First-principles data

We ran r2SCAN on tetragonal ZrNbTc (No. 107) and found that its electrical resistivity due to phonon scattering at 300 K in the direction of highest conductivity (r²SCAN plus any spin-orbit coupling correction) is 9.52 μΩ·cm.
When rhombohedral Sc3IrO6 (No. 148) is calculated with HSE06, the volume per atom is 11.7 Å^3/atom.
We ran HSEsol on monoclinic CuNbO3 (No. 12) and found that its volume per atom is 13.6 Å^3/atom. As measured, it has a volume of 13.54 Å³/atom (diffraction).
We ran r2SCAN+rVV10 on Pr2(CN2)3 (C2/m) and found that its volume per atom is 14.3 Å^3/atom.
We ran HSE06 on trigonal WSeS (No. 164) and found that its theoretical direct band gap is 2.17 eV. Experiment gives WSeS (alloy, P63/mmc) an optical gap of 1.77 eV (1 layer, micro-photoluminescence peak).
When ZrO2 (Pca21) is calculated with Boltzmann equation in r2SCAN, the relative coherence contribution to the lattice thermal conductivity at 300 K (BTE, r2SCAN) is 5.63 %, the ratio of maximum to minimum directional lattice thermal conductivity at 300 K from the Boltzmann transport equation with the r2SCAN functional is 1.25, the lattice thermal conductivity along the least conductive direction at 300 K (BTE, r2SCAN) is 7.78 W/m·K, the mean phonon Γ/ω (r2SCAN, 300 K) is 1.9 % and the isotropic average of the lattice thermal conductivity tensor at 300 K (Boltzmann transport, r2SCAN meta-GGA) is 8.57 W/m·K. When ZrO2 (phase not stated) is measured, the thermal conductivity is 2.1 W/(m K) (ceramic, 298 K).
We ran DD-RSH-CAM with spin-orbit coupling on LiTlCdSe3 (Cm) and found that its theoretical DD-RSH-CAM minimum direct gap minus fundamental gap is 0.00 eV.
When Ba2MnCd2As2O2 (I4/mmm) is calculated with r2SCAN, the ρ is 6.46 g/cm³, the E_hull (compound itself excluded from the hull) is 32 meV atom⁻¹ and the cohesive energy per atom is 3.82 eV per atom.
We ran r2SCAN on tetragonal K2CdGeS4 (No. 121) and found that its ρ is 3.30 g/cm³, its E_hull (compound itself excluded from the hull) is 10 meV atom⁻¹ and its cohesive energy per atom is 3.33 eV per atom.
We ran Boltzmann equation in the hybrid HSE06 on stannite Cu2ZnSiTe4 (No. 121) and found that its κph anisotropy ratio (max/min, 300 K, HSE06-BTE) is 1.27, its smallest eigenvalue of κ_lat (HSE06, phonon BTE, T = 300 K) is 6.09 W/m·K, its mean ratio of phonon linewidth to phonon frequency at 300 K from the Boltzmann equation with HSE06 force constants is 1.09 % and its directionally averaged HSE06 κL at 300 K is 7.2 W/m·K.
When a (100) slab of cubic ScCo3C (No. 221) is calculated with r2SCAN, the specific surface energy is 2.23 J m-2.
When Hg5TeS4 (P3m1) is calculated with r2SCAN+rVV10, the volume per atom is 27.3 Å^3/atom.
We ran r2SCANh on monoclinic In2Sn3S7 (No. 11) and found that its net magnetic moment μ is 0.00 μ_B/atom.
When tetragonal Ta5W5Mo2 (No. 123) is calculated with r2SCAN, harmonic, the softest optical mode frequency at the Γ point (r2SCAN, negative for an unstable mode) is 37 cm^-1, the highest Γ-point phonon frequency without LO-TO splitting (r2SCAN) is 244 cm^-1, the min. cell-doubling phonon freq. (r2SCAN, imaginary as negative) is 18 cm^-1, the r2SCAN most negative phonon frequency (0 if no imaginary modes) is 0 cm^-1, the highest r2SCAN phonon frequency is 256 cm^-1 and the mean vibrational frequency from the r²SCAN functional is 164 cm^-1.
When trigonal Rh2Ag (No. 164) is calculated with r2SCAN, the ρ is 11.72 g/cm³, the E_hull (compound itself excluded from the hull) is 160 meV atom⁻¹, the cohesive energy per atom is 4.42 eV per atom and the density of states at the Fermi energy is 1.01 per eV per atom.
We ran Boltzmann equation in r2SCAN on rhombohedral B6O (No. 166) and found that its relative coherence contribution to the lattice thermal conductivity at 300 K (BTE, r2SCAN) is 0.24 %, its ratio of maximum to minimum directional lattice thermal conductivity at 300 K from the Boltzmann transport equation with the r2SCAN functional is 1.34, its lattice thermal conductivity along the least conductive direction at 300 K (BTE, r2SCAN) is 200.44 W/m·K, its average phonon linewidth-to-frequency ratio at 300 K from the Boltzmann transport equation with r2SCAN is 0.12 % and its mean phonon thermal conductivity at 300 K calculated with the r2SCAN functional is 246.25 W/m·K.
When PtGe2 (Pnnm) is calculated with r2SCAN, for the best-conducting or the mean polarisation (remark: above a zero of ε1 at 1.60 eV that is too damped to count), the first plasmon energy Ep (best-conducting or mean polarisation) is 17.20 eV.
When Cu2NiO3 (Pmmn) is calculated with r2SCAN+U, the thermal-conductivity-weighted median phonon mean free path Λ50 at 300 K (Boltzmann transport, r2SCAN with Hubbard U) is 108.8 nm and the relative weight of four-phonon processes in the scattering of heat-conducting phonons at 300 K (r2SCAN+U Boltzmann transport) is 6.5 %.
We ran Boltzmann equation in the hybrid HSE06 on Ti2VO4 (C2/m) (temperature: 300) (remark: without scattering by spins) and found that its directionally averaged HSE06 κL at 300 K is 18.17 W/m·K, its smallest eigenvalue of κ_lat (HSE06, phonon BTE, T = 300 K) is 13.08 W/m·K and its κph anisotropy ratio (max/min, 300 K, HSE06-BTE) is 1.65.
We ran r2SCAN+rVV10 on triclinic As16S17 (No. 1) and found that its net magnetic moment μ is 0.00 μ_B/atom.
When a (01-11) slab of 2H-CdI2 is calculated with r2SCAN+rVV10, the specific surface energy is 0.22 J m-2.
When dimorphite (As4S3) (Pnma) is calculated with DD-r2SCANH with spin-orbit coupling, the theoretical Eg is 3.24 eV.
When a (100) slab of tetragonal LiY3Te4 (No. 139) is calculated with r2SCAN+rVV10, the specific surface energy is 0.54 J m-2.
We ran r2SCAN on cubic Ca3GeN (No. 221) and found that its volume per atom is 22.0 Å^3/atom. In experiments on it, the volume is 21.53 Å³/atom (diffraction).